O3-type NaTiS2 | optB88-vdW | density of states N(E) averaged over approximately EF ± 0.2 eV: 0.523 states/eV per atom | Fermi-surface average of vF: 2.558 10⁵ m/s | spin polarization near EF: 32.50 % | maximum site-projected spin moment: 0.672 Bohr magnetons
Li3SnC2 (space group Imm2), at 4 GPa | DFT-PBE | cell volume per atom: 15.2 Å³/atom
SnSe (space group Cmcm, no. 63), -1.5% uniaxial strain along [100] | LDA (VWN) | average electron effective mass: 0.23 m_e
TaAs (space group I41md, no. 109), +1.5% biaxial strain in the (110) plane | DFT-PBEsol (remark: without LO-TO splitting) | ω_max(Γ): 249 cm-1 [expt.: unstrained TaAs (non-centrosymmetric body-centred tetragonal, I41md): highest zone-centre phonon 260.9 cm⁻¹ (single crystal, 300 K, polarized Raman scattering)]
cubic BaZrO3 (space group Pm-3m), -0.8% uniaxial strain along [111] | GW (G0W0@PBE) | calculated direct gap Eg,dir: 4.799 eV [expt.: unstrained BaZrO3 (cubic perovskite, Pm-3m): smallest direct gap 5.3 eV (Gamma-Gamma)]
WZ AlAs | GW (G0W0@PBE) | calculated direct gap Eg,dir: 2.554 eV [expt.: AlAs (zincblende, F-43m): smallest direct gap 3.0 eV]
SnSSe, sheet | DFT-HSE06 | calculated band-gap energy: 1.66 eV
ZrPb3 (space group I4/mmm) | SCAN (remark: doubtful) | Fermi-surface average of vF: 5.744 10⁵ m/s
PbSrSb4O12 (space group P-31m, no. 162) | DFT-PBEsol | ρ_calc: 6.186 g/cc | avg. NN distance rNN: 2.060 angstrom | unit-cell parameter a: 5.301 angstrom | cell length c: 10.74 angstrom | average nearest-neighbor distance at the 6-coordinate Sr site: 2.542 angstrom
ZrFeSi2 (space group Immm, no. 71) | DFT-PBE | net magnetization: 0.03 μB/atom
MgZnPI (space group P3m1, no. 156), +1.6% biaxial strain in the (0001) plane, other dimensions held | DFT-PBEsol (remark: without LO-TO splitting) | ω_max(Γ): 366 cm-1
InPS4 (space group I-4, no. 82), -2% biaxial strain in the (001) plane | DFT-PBE | strain energy per atom: 1.293 meV atom⁻¹ | average in-plane stress (σxx + σyy)/2 (tensile > 0): -0.360 GPa
CoZn (space group P-6m2, no. 187), +1.5% biaxial strain in the (0001) plane | DFT-PBEsol | cell volume per atom: 11.9 Å³/atom
ZrRu2 (space group P63/mmc) | DFT-r2SCAN | formation energy from the elements: -0.41 eV/atom
Ag2TaNbO6 (space group C2, no. 5) | DFT-PBEsol (remark: doubtful: it includes the strain energy of another functional's geometry) | formation energy from the elements: -1.99 eV/atom
ZrSnSe4, 2D slab | DFT-r2SCAN | density of states N(E) averaged over approximately EF ± 0.2 eV: 0.150 states/eV per atom
Ga8P5As3 (space group Pm, no. 6), +0.5% biaxial strain in the (100) plane | DFT-PBE | unit-cell parameter a: 6.813 angstrom | b-axis length: 3.963 angstrom | cell length c: 13.05 angstrom | ρ_calc: 4.416 g/cc | avg. NN distance rNN: 2.405 angstrom | minimum first-shell distance around As: 2.454 angstrom
NaFe4Sb12 (space group Im-3, no. 204) | DFT-PBE | cell volume per atom: 22.9 Å³/atom
SrNi2Ag3 (space group P6/mmm, no. 191), +0.5% biaxial strain in the (0001) plane | DFT-PBEsol | cell volume per atom: 18.0 Å³/atom
Ga4PAsSb2 (space group Cm, no. 8), +1.6% biaxial strain in the (001) plane | optB88-vdW | strain energy per atom: 4.224 meV atom⁻¹ | average in-plane stress (σxx + σyy)/2 (tensile > 0): 1.559 GPa
B1 BaSe, +1.5% biaxial strain in the (001) plane, other dimensions held | DFT-PBE | calculated direct gap Eg,dir: 2.232 eV [expt.: unstrained BaSe (NaCl type, Fm-3m): smallest direct gap 3.66 eV (single crystal, 2 K, direct gap at X point)]
wurtzite GaSb (space group P63mc, no. 186), +3.38% shear strain between [1-100] and [11-20] | DFT (LDA) | lowest ω_opt(Γ) (< 0 if imaginary): 36.62 cm-1
SrRuO3 (space group Pnma), +4.5% shear strain between [010] and [001] | DFT-PBEsol | density of states N(E) averaged over approximately EF ± 0.4 eV: 0.499 states/eV per atom | spin polarization near EF: -26.23 % | maximum site-projected spin moment: 1.018 Bohr magnetons | strain energy per atom: 5.346 meV atom⁻¹ | shear stress σs: 3.170 GPa [expt.: unstrained SrRuO3 (perovskite, Pnma): ordered moment 1.4 μB (for Ru, neutron diffraction)]
Ti5Mo2C3N4 (space group Imm2, no. 44), -1.5% biaxial strain in the (100) plane | PET-OMAD-S (machine-learned potential) | cell volume per atom: 9.5 Å³/atom